Computed values

r²SCAN gives orthorhombic Ag14 Mg1 Pd1 (space group No. 38) a cell volume per atom of 17.1 Å³ per atom. r²SCAN predicts that monoclinic Ag1 Ba1 F6 Zn1 (space group No. 5) has a cell volume per atom of 16.8 Å³ per atom. r²SCAN gives Y4Pd12In (space group Im-3m) a cell volume per atom of 18.0 Å³ per atom. r²SCAN predicts that tetragonal Al4 Au3 Ca2 In1 (space group No. 115) has a cell volume per atom of 20.7 Å³ per atom. r²SCAN+rVV10 predicts that triclinic C24H24N2O2 (space group No. 2) has a cell volume per atom of 8.8 Å³ per atom. r²SCAN gives cubic Ce1 Rh1 Te1 (space group No. 216) a cell volume per atom of 24.7 Å³ per atom. r²SCAN predicts that tetragonal Al1 Co2 Zn1 (space group No. 123) has a cell volume per atom of 11.5 Å³ per atom. r²SCAN+rVV10 gives hexagonal Bi1 Fr4 K2 Sb1 (space group No. 187) a cell volume per atom of 52.5 Å³ per atom. r²SCAN gives orthorhombic La12 Pd5 Sn1 (space group No. 71) a cell volume per atom of 30.9 Å³ per atom. r²SCAN+rVV10 gives C4H8CuN2O6 (space group P21/c) a cell volume per atom of 10.2 Å³ per atom. In the lab, it shows a volume of 10.68 Å³/atom (298 K, diffraction). r²SCAN+rVV10 predicts that rhombohedral Pu3 Rb4 Se8 Zr1 (space group No. 166) has a cell volume per atom of 30.6 Å³ per atom. r²SCAN gives monoclinic Au5 Cs6 H1 (space group No. 12) a cell volume per atom of 45.6 Å³ per atom. r²SCAN predicts that orthorhombic Ag6 Ba1 Ca5 (space group No. 65) has a cell volume per atom of 26.5 Å³ per atom. r²SCAN gives monoclinic Ba6 O1 Pd2 (space group No. 14) a cell volume per atom of 37.5 Å³ per atom. r²SCAN+U gives triclinic Na2 Np2 O7 Rb1 (space group No. 2) a cell volume per atom of 15.2 Å³ per atom. r²SCAN predicts that Y2ScMgN (space group P4/mmm) has a cell volume per atom of 21.6 Å³ per atom.